At the PET-OMAD-S (machine-learned potential) level, Co$_2$Si$_3$Ge [Pn$\bar{3}$m] shows a S-wave velocity of the polycrystalline material of 3.449 km s⁻¹ and a Debye temperature (elastic) of 489.4 K. At the GW (G0W0@HSE06) level, Li$_2$HfF$_6$ [P$\bar{3}$1m] shows a calculated bandgap of 12.54 eV. According to LDA, MgBiO$_3$ [R$\bar{3}$] has a conduction-band effective mass of 0.65 mₑ. At the MACE-MPA-0 (machine-learned potential) level, Ba$_2$InBiO$_6$ [R$\bar{3}$] (remark: doubtful: the cell is unstable against strain in DFT) shows an elastic constant C$_{11}$ of 153.9 GPa, an elastic constant C$_{12}$ of 113.2 GPa, an elastic constant C$_{13}$ of 64.82 GPa, an elastic constant C$_{33}$ of 178.1 GPa and an elastic constant C$_{44}$ of 35.45 GPa. At the GGA-PBEsol level, LaPt$_2$Cd$_2$ [I4/mmm] shows a ρ$_{0λ}$ along c of 12.78 10⁻¹⁶ Ω m². At the MACE-MPA-0 (machine-learned potential) level, LaZnGe [P6/mmm] shows a bulk elastic modulus of 60 GPa. According to GGA-PBEsol, monoclinic wolframite-type CuWO$_4$ [P2/c] (+3% biaxial strain in the (010) plane) (remark: not the ground state; without LO-TO splitting) has a highest-frequency Γ mode without LO–TO splitting of 878 cm^-1. As measured, unstrained CuWO4 (P-1) has a highest zone-centre phonon of 906 cm⁻¹ (single crystal, Raman scattering). According to GAM, ZnSe (-1.5% uniaxial strain along [111]) has an atomic volume of 24.6 A^3/atom. In experiments on unstrained ZnSe (F-43m), the volume is 22.76 Å³/atom (diffraction). At the PET-MAD-S 1.6 (machine-learned potential) level, WMoSi [Pmmn] shows a bulk elastic modulus of 230 GPa. At the r²SCAN level, ZrTiO$_4$ [C2] (-3% biaxial strain in the (001) plane) shows an a of 5.372 Å, a cell length b of 5.384 Å, a unit-cell edge length c of 5.910 Å, a crystallographic density D$_x$ of 4.437 g/cm³, an average nearest-neighbor distance ⟨d$_{NN}$⟩ of 1.971 Å and a shortest O nearest-neighbour distance of 1.946 Å. In the lab, unstrained ZrTiO4 (orthorhombic, Pbcn) shows a density of 5.15 g/cm³ (theoretical density from unit cell). At the PET-MAD-S 1.6+D3(BJ) (machine-learned potential) level, Li$_2$CaMgBrCl$_5$ [P1] shows a formation energy per atom of -2.30 eV/atom. According to rev-vdW-DF2, Cu$_3$P [Pm$\bar{3}$m] (remark: without LO-TO splitting) has a highest-frequency Γ mode without LO–TO splitting of 423 cm^-1.